{"formula": "cubic NbAg3Se4", "sg": "P-43m, no. 215", "xc": "r²SCAN+rVV10", "volume [Å³ per atom]": 29}
{"formula": "CuNb2PS2", "sg": "P63mc", "xc": "r2SCAN", "volume [Å³ per atom]": 16}
{"formula": "TlInCl6", "sg": "C2/m", "xc": "r²SCAN+rVV10", "volume [Å³ per atom]": 26}
{"formula": "monoclinic PbCa2F8", "sg": "C2/m, no. 12", "xc": "r2SCAN", "volume [Å³ per atom]": 14}
{"formula": "HfNiCuSi2", "sg": "P4/nmm", "xc": "r2SCAN", "volume [Å³ per atom]": 14}
{"formula": "tetragonal tungstia", "sg": "I-42d, no. 122", "xc": "r²SCAN+rVV10", "volume [Å³ per atom]": 17, "measured": "WO3 (P21/c): volume = 13.22 Å³/atom (diffraction)"}
{"formula": "WFeP2", "sg": "P63/mmc", "xc": "r2SCAN", "volume [Å³ per atom]": 13}
{"formula": "tetragonal AlCsSi", "sg": "P4/nmm, no. 129", "xc": "PBE", "volume [Å³ per atom]": 37}
{"formula": "tetragonal Pt2B2Xe", "sg": "I4/mmm, no. 139", "case": "treated as non-magnetic", "xc": "r²SCAN+rVV10", "volume [Å³ per atom]": 25}
{"formula": "trigonal Mn2PbO6", "sg": "P-31m, no. 162", "xc": "r²SCAN+U", "volume [Å³ per atom]": 11}
{"formula": "cubic PtLi2As", "sg": "F-43m, no. 216", "xc": "r²SCAN+rVV10", "volume [Å³ per atom]": 14}
{"formula": "orthorhombic Al2Pb2O5", "sg": "Ima2, no. 46", "xc": "r2SCAN", "volume [Å³ per atom]": 13}
{"formula": "ThAgAu2", "sg": "Pmmn", "xc": "r2SCAN", "volume [Å³ per atom]": 22}
{"formula": "orthorhombic sodium hexafluorozirconate(IV)", "sg": "Pmn21, no. 31", "xc": "PBEsol", "volume [Å³ per atom]": 13, "measured": "Na2ZrF6 (P21/c): volume = 13.34 Å³/atom (diffraction)"}
{"formula": "ZrNCl", "sg": "P-3m1", "xc": "r²SCAN+D4", "volume [Å³ per atom]": 20, "measured": "ZrNCl (R-3m): volume = 17.29 Å³/atom (diffraction)"}
{"formula": "cubic Pt2Ir3Ru3P4", "sg": "P-43m, no. 215", "xc": "r2SCAN", "volume [Å³ per atom]": 14}